DFT results

Formula	Space group	Case	Functional	Remark	Result	observed
AlAs2Ga2Sb	No. 156	(10-10) biaxial strain, ε = +3%	DFT (PBEsol)	-	energy relative to the unstrained cell 16.19 meV/atom; mean in-plane stress, positive in tension 3.475 GPa	-
In6Se5S	-	sheet	DFT (r2SCAN)	-	ionization energy 6.29 eV	-
GeO4Zn3	No. 160	(0001) biaxial strain, ε = +0.5%	rev-vdW-DF2	-	volume 12.5 Å³/atom	-
HfSe2Te2W	No. 187	-	vdW-DF-C09	-	density of states within about 0.2 eV of the Fermi level 0.666 states/eV per atom	-
AgCuRu	No. 107	(110) biaxial strain, ε = +1%	DFT (PBEsol)	-	strain normal to the (110) plane -1.282 %	-
SbVSe4	P-6m2	-	DFT (LDA)	-	density of states within about 0.2 eV of the Fermi level 0.461 states/eV per atom; spin polarisation near the Fermi level -26.91 %; largest spin moment on one atom 1.115 μB	-
AgAuNb2Sc2	No. 1	P1 ordering	DFT (r2SCAN)	-	density of states within about 0.4 eV of the Fermi level 0.700 states/eV per atom	-
CdMg3S3Se3Zn2	No. 157	under uniaxial strain of +1.2% in the [0001] direction	PBEsol+U	-	mean electron effective mass 0.16 m_e	-
GaInSSe	-	isolated sheet, biaxial in-plane strain ε = -0.5%	MS2	doubtful	ionization energy 5.89 eV	-
GeSi5TaW2	No. 8	-	DFT (PBEsol)	-	density of states within about 0.2 eV of the Fermi level 0.257 states/eV per atom	-
O8Ti3Zr	No. 115	(110) biaxial strain, ε = -3.6%	rigid-ion Morse (force field)	-	volume 11.7 Å³/atom	-
GeRu4Si3	No. 146	(0001) biaxial strain, ε = -1.5%	DFT (PBEsol)	-	energy relative to the unstrained cell 8.927 meV/atom; mean in-plane stress, positive in tension -6.955 GPa	-
SnO (tin monoxide)	-	isolated sheet, uniaxial ε = +3% along the shortest lattice translation	DFT (LDA)	-	ionization energy 5.65 eV	-
BiGeSbTe4	No. 119	-	PET-MAD-S 1.6 (machine-learned potential)	without LO-TO splitting	highest zone-center phonon frequency 119 cm-1	-
BC8 tin	-	-	GFN1-xTB (tight binding)	-	volume 30.0 Å³/atom	Sn (I41/amd): volume = 27.06 Å³/atom (298 K, diffraction)
FeCr3S8	R-3	-	MACE-MPA-0 (machine-learned potential)	-	volume 15.0 Å³/atom	-